Simulation summary

Q: What does HSE06 give for trigonal BaSr$_{5}$N$_{3}$H$_{3}$ in P31m?
A: The theoretical bandgap is 2.73 eV.

Task: estimate the SOGGA result for orthorhombic In$_{2}$Bi$_{2}$S$_{2}$SeTe$_{3}$ in Imm2.
Answer: theoretical bandgap 0.00 eV

Q: What does LDA give for cubic LaRhSi(001) surface in P2$_{1}$3 (12.7 Å thick film)?
A: The theoretical bandgap is 0.00 eV.
In the lab, bulk LaRhSi (cubic, P213) shows a band gap of 0 eV (a metal, no gap).

Task: estimate the HSE06 result for orthorhombic Sn$_{2}$Ge$_{3}$SeTe$_{4}$(100) surface in Imm2 (8.4 Å thick film) (remark: doubtful).
Answer: theoretical bandgap 0.73 eV

Q: What does LDA give for triclinic Au$_{4}$InSi(100) surface in P$\bar{1}$ (4.5 Å thick film)?
A: The theoretical bandgap is 0.00 eV.

Task: estimate the r2SCAN result for tetragonal RuIr$_{4}$(110) surface in I4/m (4.3 Å thick film).
Answer: theoretical bandgap 0.00 eV

Q: What does rev-vdW-DF2 give for a 2D form of tetragonal V$_{3}$S$_{2}$ in I4/mmm (2-layer-thick film)?
A: The theoretical bandgap is 0.00 eV.

Task: estimate the r2SCAN result for a (11-20)-oriented surface of Li₂KAsBr₆ in R-3 (13.4 Å film).
Answer: theoretical bandgap 2.97 eV

Task: estimate the HSE06 result for trigonal CoNi$_{3}$Cu$_{2}$(0001) surface in P$\bar{3}$m1 (6.1 Å thick film).
Answer: theoretical bandgap 0.00 eV

Task: estimate the HISS result for monoclinic AgCuGeSe$_{3}$(010) surface in Cc (12.1 Å thick film).
Answer: theoretical bandgap 1.25 eV

Task: estimate the r2SCAN+D3(BJ) result for a 2D form of monoclinic SbS$_{2}$ in C2/m (1 monolayer).
Answer: theoretical bandgap 1.71 eV

Task: estimate the r2SCAN+rVV10 result for orthorhombic MnTeMoO$_{6}$ in P2$_{1}$2$_{1}$2 (remark: not the ground state).
Answer: theoretical bandgap 1.49 eV

Task: estimate the HSE06 result for WO2Cl2 in Cc.
Answer: theoretical bandgap 3.21 eV
Experiment gives it a band gap of 2.8 eV (UV-vis diffuse reflectance).

Q: What does PBEsol give for monoclinic MgZnSiO$_{4}$ in P2/m?
A: The theoretical bandgap is 3.50 eV.

Task: estimate the PBEsol+SOC result for the (0001) surface of Co3Pd in P63/mmc (8.2 Å film).
Answer: theoretical bandgap 0.00 eV

Task: estimate the r2SCAN+rVV10 result for trigonal Cd$_{3}$S$_{2}$Te(11$\bar{2}$0) surface in P3m1 (4.3 Å thick film).
Answer: theoretical bandgap 2.44 eV